- Ga2Al4N3P3 (space group Cm), Fe substituting for Ga (4-fold site), 1 in 4: HISS computed maximum bandgap in the neighbourhood of the Fermi energy 1.142 eV, computed electronic gap between occupied and empty levels 1.142 eV, total spin moment ms of the cell 5 Bohr magnetons, largest local magnetic moment (spin contribution) 3.825 Bohr magnetons
- Pt2NiPdGe2 (space group P-4m2): MGGAC computed electronic band gap 0.00 eV
- NiAuSn3 (space group P2_1/c, monoclinic), (100) face, slab thickness = 13.1 Å: DFT-r2SCAN surface formation energy 0.40 J/m^2
- Hf5Fe2Au (space group I4/mcm, tetragonal), neutral Hf monovacancy (V_Hf) (14-fold site), supercell size: 32 atoms: optB86b-vdW average DOS within approximately ±0.4 eV of the Fermi level 0.898 states/eV per atom
- Ca5Ir3O12 (space group P-62m, hexagonal), Cd substitutional on Ca (Cd_Ca) (6-fold site), on 1 of 10 sublattice sites: vdW-DF2 (remark: doubtful: it includes the strain energy of another functional's geometry) substitution energy E_sub 4.83 eV
- chalcopyrite ZnSiSb2, (110) face, slab thickness = 10.7 Å: DFT-PBEsol CBM depth below vacuum 4.47 eV
- famatinite Cu3SbS4, Mn substitutional on Sb (Mn_Sb), on 1 of 4 sublattice sites: DFT-r2SCAN substitution energy E_sub -1.54 eV
- Ag4Al5 (space group I4/mmm, tetragonal), (100) face, slab thickness = 12.8 Å: DFT-PBEsol surface formation energy 0.97 J/m^2
- HfRuCoAl (space group Imm2, orthorhombic): DFT-PBEsol θD from elastic constants 433.8 K
- Cr3Co, (001)-oriented film, approximately 8 Å thick, {110} in cubic notation, with copper replacing the outermost cobalt: DFT-PBEsol (remark: doubtful) total magnetic moment per atom 0.66 μB/atom
- rock-salt InP (space group Fm-3m, cubic): DFT-PBEsol atomic volume 20.3 A^3/atom [measured: InP (F-43m): volume 25.41 Å³/atom (diffraction)]
- Co4CuGa5 (space group P4/mmm), (110) surface, 6.0 Å film: DFT-r2SCAN (remark: doubtful) average nearest-neighbor distance 2.473 angstrom, film thickness measured between the outermost atomic centers 4.477 angstrom, shortest interatomic distance 2.430 angstrom
- Te (space group P3_121, trigonal), (0001) face, slab thickness = 4.0 Å: DFT (LDA) surface formation energy 0.70 J/m^2
- CaAg2SiSe4 (space group I222, orthorhombic), (100) face, slab thickness = 7.0 Å: DFT-HSE06 ionization potential (IP) 6.16 eV
- LaCoPoO6 (space group P312): vdW-DF2 effective mass of electrons 1.32 m_0
- Sc3Pt7Si4 (space group P-1): DFT-PBEsol average DOS within approximately ±0.4 eV of the Fermi level 0.462 states/eV per atom
- CsK2AsO4 (space group I-42m, tetragonal), (100) face, slab thickness = 9.6 Å: DFT-HSE06 computed minimum direct energy gap 4.343 eV
- CsRbK2Ca4Sb4 (space group I4mm, tetragonal): DFT-r2SCAN hole conductivity effective mass (directional harmonic mean) 2.546 m_0, energy of mixing ΔE_mix (reference states: RbKCa2Sb2 and CsKCa2Sb2, both in space group P4mm) 0.482 meV/atom
- Rh7Ni2 (space group P-31m, trigonal), Pt substitutional on Ni (Pt_Ni), on 1 of 6 sublattice sites: DFT-r2SCAN a-axis length 4.614 angstrom, c lattice constant 6.520 angstrom, average nearest-neighbor distance at the 12-coordinate dopant site 2.684 angstrom, ΔV_atom/V_atom 1.120 %
- NbSn2S6, Al substitutional on Sn (Al_Sn) in a sheet, on 1 of 8 sublattice sites: r2SCAN+D3(BJ) work function 6.12 eV
- SrMg2Rh (space group R3m), (11-20) surface, 6.9 Å film: DFT-HSE06 average DOS within approximately ±0.2 eV of the Fermi level 0.483 states/eV per atom
- YBiSe (space group P4/nmm, tetragonal): LAK (remark: doubtful: the k-mesh, or the interpolation on it, may be too coarse) average DOS within approximately ±0.4 eV of the Fermi level 0.083 states/eV per atom
- Pb2SnSTe2 (space group P3m1, trigonal), (11-20) face, slab thickness = 11.0 Å: r2SCAN+rVV10+SOC computed minimum direct energy gap 0.692 eV
- Pd3Au2In2Sn (space group R3m, rhombohedral), (11-20) face, slab thickness = 6.6 Å: GAM (remark: doubtful) average DOS within approximately ±0.2 eV of the Fermi level 0.522 states/eV per atom
- WRu2Zn (space group Fm-3m, cubic), neutral Zn-on-W antisite defect (Zn_W), 32-atom supercell, referenced to the pure elements: DFT-PBEsol formation energy 0.71 eV
- Ta5MoSi8 (space group Amm2, orthorhombic): MACE-MPA-0 (machine-learned potential) atomic volume 14.9 A^3/atom
- IrCo5Al6 (space group Cmmm): DFT-r2SCAN atomic volume 11.7 A^3/atom
- TaRu2Fe (space group Fm-3m, cubic), neutral Fe-on-Ta antisite defect (Fe_Ta), supercell size: 32 atoms: DFT-PBEsol (remark: doubtful: two programs disagree under PBEsol) average DOS within approximately ±0.4 eV of the Fermi level 0.794 states/eV per atom
- Zr4MnRh3 (space group P4/mmm, tetragonal), (110) face, slab thickness = 9.1 Å: r2SCAN+rVV10 (remark: doubtful) average DOS within approximately ±0.2 eV of the Fermi level 0.582 states/eV per atom
- CrCo (space group Pmma, orthorhombic), (001) face, slab thickness = 4.3 Å: DFT-r2SCAN surface formation energy 3.13 J/m^2
- RuIr3 (space group P4/mmm, tetragonal), (110) face, slab thickness = 7.6 Å: HISS average DOS within approximately ±0.2 eV of the Fermi level 0.880 states/eV per atom
- Cd5S2Se3 (space group Cm), neutral Se vacancy (site 1 of 3), 30-atom cell: DFT-HSE06 computed maximum bandgap in the neighbourhood of the Fermi energy 1.703 eV, computed electronic gap between occupied and empty levels 1.703 eV